DFT results

Within rVV10, hexaindium heptasulfide (P2$_1$/m) is found to have a lattice constant a of 9.290 Å, a lattice constant b of 3.969 Å, a lattice constant c of 17.418 Å and a cell angle β of 101.85 degrees. Measurements on it find a = 9.088 Å (on the paper's own axes).
type-I clathrate Ba$_4$Cu$_3$Ge$_{20}$ was studied in vdW-DF3-opt2, where its lattice constant a equals 10.709 Å. Experimentally, it has a = 10.676 Å (diffraction).
rocksalt rubidium bromide (Fm$\bar{3}$m) was studied in RPBE, where its lattice constant a equals 7.254 Å. Measurements on it find a = 6.868 Å (NaCl structure, x-ray diffraction).
Within r²SCAN, red lead (P4$_2$/mbc) is found to have a lattice constant a of 8.912 Å and a lattice constant c of 6.638 Å. In the lab, it shows a = 8.8, c = 6.56 Å (minium).
Within GGA-PBEsol, cubic copper nitride is found to have a lattice constant a of 3.770 Å. When it is measured, a = 3.807 Å (ReO3 type).
Within vdW-DF3-opt2, AlB2-type terbium diboride is found to have a lattice constant a of 3.285 Å and a lattice constant c of 3.887 Å. Experiment gives TbB2 (P6/mmm) a = 3.29, c = 3.878 Å (AlB2 type).
YGa$_2$ (P6/mmm) was studied in r2SCAN+rVV10, where its lattice constant a equals 4.165 Å and its lattice constant c equals 4.110 Å. As measured, it has a = 4.217, c = 4.111 Å (AlB2 type).
double perovskite Sr$_2$YbNbO$_6$ was studied in PBE+D3, where its lattice constant a equals 5.790 Å, its lattice constant b equals 5.845 Å, its lattice constant c equals 10.016 Å and its cell angle β equals 125.09 degrees. Experimentally, it has a = 5.79, b = 5.817 Å (295 K, neutron powder diffraction, on the paper's own axes).
Within r²SCAN, Dy-211 (BaDy$_2$CuO$_5$) is found to have a lattice constant a of 12.147 Å, a lattice constant b of 5.655 Å and a lattice constant c of 7.139 Å. When it is measured, a = 12.248, b = 5.66, c = 7.173 Å (diffraction, on the paper's own axes).
Cs$_2$SnP$_2$Se$_6$ (P2$_1$/c) was studied in vdW-DF2, where its lattice constant a equals 10.479 Å, its lattice constant b equals 13.068 Å, its lattice constant c equals 11.858 Å and its cell angle β equals 93.83 degrees.
Within HSE06+D3, Mg$_{48}$Si$_{34}$O$_{85}$(OH)$_{62}$ (Pm) is found to have a lattice constant a of 7.163 Å, a lattice constant b of 9.174 Å, a lattice constant c of 43.091 Å and a cell angle β of 91.02 degrees.
Within revPBE, L12 LaPd$_3$ (Pm$\bar{3}$m) is found to have a lattice constant a of 4.262 Å. Experimentally, it has a = 4.225 Å (diffraction).
Within BLYP, green phase BaHo$_2$CuO$_5$ is found to have a lattice constant a of 12.322 Å, a lattice constant b of 5.743 Å and a lattice constant c of 7.344 Å. As measured, it has a = 12.182, b = 5.663, c = 7.134 Å (diffraction, on the paper's own axes).
FeB-type lanthanum monosilicide was studied in vdW-DF3-opt2, where its lattice constant a equals 8.422 Å, its lattice constant b equals 3.985 Å and its lattice constant c equals 6.005 Å. Measurements on it find a = 8.38, b = 3.99, c = 6.02 Å (diffraction, on the paper's own axes).
Within vdW-DF-cx, α-antimony trioxide is found to have a lattice constant a of 11.055 Å. As measured, it has a = 11.14 Å (senarmontite).
Within B3LYP, Ba2ZnV2O8 (P21/c) is found to have a lattice constant a of 8.143 Å, a lattice constant b of 16.472 Å, a lattice constant c of 6.189 Å and a cell angle β of 90.31 degrees.